DFT results

Crystal & Symmetry & Case & Method & Remark & Result & experiment \\
\hline
Ga$_4$AlP$_5$ & Imm2 & -1.5% biaxial strain in (010), no Poisson relaxation & PBE & - & hole mass (harmonic mean over directions) 0.242 m_e; energy relative to the unstrained cell 6.128 meV/atom; mean in-plane stress, positive in tension -3.087 GPa & - \\
ZrSi$_2$O$_6$ & C222 & +4.5% equibiaxial strain in (010) & PBE & - & longest distance from O to its first shell of neighbours 1.659 Å; strain normal to the (010) plane -5.467 % & - \\
In$_4$P$_3$As & R3m & +1% equibiaxial strain in (0001) & PBE+D3(BJ) & - & volume 26.9 Å³ per atom & - \\
CoNiAl & I4mm & - & PBE & - & formation energy -0.30 eV per atom & - \\
HfZr2TiO8 & Amm2 & - & PBEsol & - & volume 10.7 Å³ per atom & - \\
Hf$_3$TiO$_8$ & C222 & - & GLLB-SC & doubtful & electron effective mass 1.34 electron masses & - \\
anatase TiO2 & I41/amd & - & HSE06 & - & computed band gap 3.62 eV & band gap 3.2 eV (anatase) \\
Ga$_4$SeS$_3$ & - & atomically thin sheet & PBEsol & doubtful & electron affinity 3.80 eV & - \\
MgZnO2 & P3m1 & - & PBE & doubtful: it includes the strain energy of another functional's geometry & formation energy -2.01 eV per atom & - \\
PbHgSe$_2$ & P$\bar{6}$m2 & - & r2SCAN+rVV10 & - & formation energy -0.18 eV per atom & - \\
Ta$_2$MoCo$_9$ & R3m & - & PBEsol & - & density of states within about 0.4 eV of the Fermi level 0.982 states/eV per atom & - \\
CrSbCl & P3m1 & - & LDA & not the ground state & density of states within about 0.2 eV of the Fermi level 0.886 states/eV per atom; mean Fermi velocity 2.259 10⁵ m/s; spin polarisation near the Fermi level 65.43 %; largest spin moment on one atom 3.185 μB & - \\